Simulation summary

crystal; symmetry; observed; functional; remark; result
trigonal GaInSb2; P3m1, trigonal; -; hybrid DFT (HSE06); without LO-TO splitting; highest-frequency Γ mode without LO–TO splitting 210 1/cm
Ga3BN2P2; P-4m2; -; DFT (r2SCAN); -; "mass density 4.786 g/cm³; average distance from each atom to its closest neighbor 1.994 angstrom; cell parameter a 3.358 angstrom; unit-cell edge length c 9.535 angstrom; d_avg (Ga site to first-shell neighbours) 1.990 angstrom"
tetragonal Al7AgLa2; P-4m2, tetragonal; -; rev-vdW-DF2; -; N(E) within ~0.2 eV of E_F 0.319 states/eV per atom
tetragonal GaCo2LiO4; I-42m, tetragonal; -; DFT-PBEsol; not the ground state; "second-order elastic constant C44 58.98 GPa; maximum local spin moment 2.397 Bohr magnetons; Poisson's ratio from the Hill-averaged bulk and shear moduli 0.371"
tetragonal SnRh2Nb; I4/mmm, tetragonal; -; DFT (LDA); -; N(E) within ~0.4 eV of E_F 0.684 states/eV per atom
trigonal SrBa; P-3m1, trigonal; -; DFT-PBEsol; -; "cell parameter a 4.250 angstrom; unit-cell edge length c 14.05 angstrom; mass density 3.399 g/cm³; average distance from each atom to its closest neighbor 4.238 angstrom"
rhombohedral MoRbF6; R-3, rhombohedral; formation enthalpy = -2099 kJ/mol (298 K, alkaline hypochlorite hydrolysis calorimetry); r²SCAN+rVV10; -; formation energy from the elements -2.93 eV per atom
orthorhombic Mg3STe2; Imm2, orthorhombic; -; DFT-PBEsol; -; atomic volume 29.3 A^3/atom